Calculated properties

HSE06 gives Al₃PAs₂ [P3m1] (uniaxial [11̄00] strain of -1%) a calculated energy band gap of 1.96 eV.
LDA+U gives AgCuAl₂O₄ [P6̄m2] ((0001) plane strained biaxially by -1.2%) a calculated energy band gap of 2.01 eV.
rSCAN gives MnP-type NiSi ((100) plane strained biaxially by +1%) a calculated energy band gap of 0.00 eV. In the lab, unstrained NiSi (Pnma) shows a band gap of 0 eV (a metal, no gap).
DD-PBE0 gives CsScS₂ [R3̄m] a calculated energy band gap of 2.89 eV.
SCAN predicts that ZrTi₃Co₄Si₄ [I4mm] has a calculated energy band gap of 0.00 eV.
PBEsol+DMFT predicts that TiNiSb [P6₃mc] has a calculated energy band gap of 0.00 eV.
HSE06 gives Ca₂H₂O₂ClBr [P3m1] (constrained to the Pb₂H₂O₂ClBr lattice) a calculated energy band gap of 5.33 eV.
HSE06 predicts that K3TaTe4 [I-43m] has a calculated energy band gap of 1.85 eV.
B1WC gives ZnHfN₂ [P3m1] a calculated energy band gap of 3.35 eV.
HSE06 predicts that Pt₆GaSb [Fm3̄m] has a calculated energy band gap of 0.00 eV.
HSE06 predicts that Mo₅NbRh₂ [P4̄m2] (constrained to the Ta₅NbRh₂ lattice) has a calculated energy band gap of 0.00 eV.
HSE06 gives MgMn₂HgTe₄ [Pm] (remark: not the ground state) a calculated energy band gap of 1.17 eV.
TASK predicts that KBiIn2I5Cl [P1] has a calculated energy band gap of 3.17 eV.
HSEsol+SOC predicts that La2Si2Te [R-3m] has a calculated energy band gap of 0.00 eV.
BLYP+D3 predicts that AsOCl [P4/nmm] has a calculated energy band gap of 1.68 eV.
HSE06 predicts that Cd₃SnSe₄ [I4̄2m] (uniaxial [100] strain of +1%) has a calculated energy band gap of 1.58 eV.
HSEsol predicts that double perovskite Ba₂CdWO₆ has a calculated energy band gap of 4.54 eV.
LDA predicts that ordered CdS₀.₆Se₀.₄ [I4̄m2] has a calculated energy band gap of 0.82 eV.
MS2 predicts that CaAs2 [P21/m] has a calculated energy band gap of 0.00 eV.
M05 predicts that ordered In₀.₅Ga₀.₅As [Cm] has a calculated energy band gap of 1.34 eV. Measurements on In0.5Ga0.5As (alloy, F-43m) find a band gap of 0.81 eV.
TASK predicts that KCl₂F [P4/mmm] (constrained to the RbCl₂F lattice) has a calculated energy band gap of 3.17 eV.
SOGGA gives RhPdZnAl [P4mm] a calculated energy band gap of 0.00 eV.
r²SCAN gives Pd2In3 [P-3m1] (-2.4% biaxial strain in the (0001) plane) a calculated energy band gap of 0.00 eV.
GFN1-xTB (tight binding) predicts that anatase TiO2 [I41/amd] (+1% uniaxial strain along [110]) has a calculated energy band gap of 1.72 eV. Experiment gives unstrained TiO2 (anatase, I41/amd) a band gap of 3.2 eV (bulk).
DD-r2SCANH+SOC predicts that TiNBr [R3̄m] has a calculated energy band gap of 1.51 eV.
mBEEF gives ZrGe2CuN [P4/mmm] a calculated energy band gap of 0.00 eV.
HISS gives SnSi6C [Pm] (-2.25% biaxial strain in the (100) plane, other dimensions held) a calculated energy band gap of 0.00 eV.
MN12-SX gives Ru₂Ge₃ [P4̄c2] a calculated energy band gap of 1.19 eV. In the lab, it shows a band gap of 0.34 eV (tetragonal high-temperature phase, high-temperature phase, gap derived from resistivity, resistivity vs temperature).
r2SCAN+D3(BJ)-ATM predicts that CuVO₃ [Cmcm] has a calculated energy band gap of 0.00 eV.
GW (G₀W₀@PBEsol) predicts that CdP₂ [I4₁22] has a calculated energy band gap of 1.16 eV. In the lab, CdP2 (phase not stated) shows a band gap of 2.02 eV.
vdW-DF2 gives BaCuSb [P6̄m2] a calculated energy band gap of 0.00 eV.
AM05 predicts that pyrite-type SiO₂ (1.5 GPa) has a calculated energy band gap of 4.52 eV. In experiments on SiO2 (amorphous, fused silica) at ambient pressure, the band gap is 8.7 eV.